Calculated properties

DFT (r2SCAN) gives Sr2Pd2In (C2/c) (+4.5% (100) biaxial strain) a cell length a of 10.10 Å, a unit-cell parameter b of 6.328 Å, a unit-cell parameter c of 8.742 Å, a mass density of 6.184 g cm⁻³, a nearest-neighbor distance averaged over all atoms of 2.942 Å and a shortest bond length from In to its first coordination sphere of 2.805 Å. As measured, Sr2Pd2In (C2/c) has a = 10.487, b = 6.035, c = 8.306 Å (Crystal structure determination, on the paper's own axes). rev-vdW-DF2 gives BaMnAsCl (Cm) (+2.4% biaxial strain in the (001) plane) a cell length a of 7.629 Å, a unit-cell parameter b of 4.504 Å, a unit-cell parameter c of 6.907 Å, a mass density of 4.235 g cm⁻³, a nearest-neighbor distance averaged over all atoms of 2.667 Å and a shortest bond length from As to its first coordination sphere of 2.600 Å. DFT (r2SCAN) gives shandite (Ni3Pb2S2) (-1.5% (0001) biaxial strain) a cell length a of 5.542 Å, a unit-cell parameter c of 13.81 Å, a mass density of 8.876 g cm⁻³, a nearest-neighbor distance averaged over all atoms of 2.346 Å, a shortest bond length from S to its first coordination sphere of 2.170 Å and a maximum distance from S to its first-shell neighbors of 2.170 Å. When unstrained Ni3Pb2S2 (shandite, R-3m) is measured, a = 5.576, c = 13.658 Å. When unstrained Ni3Pb2S2 (β, shandite, R-3m) is measured, the density is 8.867 g/cm³ (X-ray). DFT (PBEsol) predicts that a sheet of SnPtS2Se2 has a cell length a of 3.664 Å, a unit-cell parameter b of 6.325 Å, a nearest-neighbor distance averaged over all atoms of 2.462 Å and a z_max − z_min of the atomic positions of 3.108 Å. DFT (PBEsol) gives TaNbCo6 (P4/mmm) (uniaxial strain ε = +3% along [001]) a cell length a of 3.553 Å, a unit-cell parameter c of 7.385 Å, a mass density of 11.18 g cm⁻³, a nearest-neighbor distance averaged over all atoms of 2.512 Å, a shortest bond length from Nb to its first coordination sphere of 2.512 Å and a maximum distance from Nb to its first-shell neighbors of 2.561 Å. DFT (PBE) gives AlInGa4N6 (Cm) a cell length a of 5.652 Å, a unit-cell parameter b of 9.785 Å, a unit-cell parameter c of 5.297 Å, a mass density of 5.722 g cm⁻³, a nearest-neighbor distance averaged over all atoms of 1.954 Å and a β (conventional cell) of 90.06 deg. DFT (PBEsol) gives ZrTa6C7 (R-3m) (at a pressure of 16 GPa) a cell length a of 3.112 Å, a unit-cell parameter c of 53.43 Å, a mass density of 14.01 g cm⁻³, a nearest-neighbor distance averaged over all atoms of 2.194 Å, a shortest bond length from Ta to its first coordination sphere of 2.183 Å and a maximum distance from Ta to its first-shell neighbors of 2.196 Å. DFT (r2SCAN) predicts that Pb5C3Ge2 (P3m1) (at 1.5 GPa) has a cell length a of 3.732 Å, a unit-cell parameter c of 19.06 Å, a mass density of 8.792 g cm⁻³, a nearest-neighbor distance averaged over all atoms of 2.436 Å, a shortest bond length from Pb to its first coordination sphere of 2.273 Å and a volumetric strain of -3.970 %.